Simulation summary

Formula	Symmetry	Method	Result	expt.
NaPS3	Cc	DFT (r2SCAN)	average volume per atom 24.5 A^3/atom	-
monoclinic Tl2HgTe2	No. 14	r²SCAN+rVV10	shear modulus 7 GPa; Young's modulus 18 GPa	-
hexagonal YbAuSn	No. 189	DFT-PBE	average volume per atom 23.9 A^3/atom	YbAuSn (Imm2): volume = 23.23 Å³/atom (diffraction)
orthorhombic Ta2Nb2O5F10	No. 44	r²SCAN+rVV10	net magnetic moment μ 0.00 Bohr magnetons per atom	-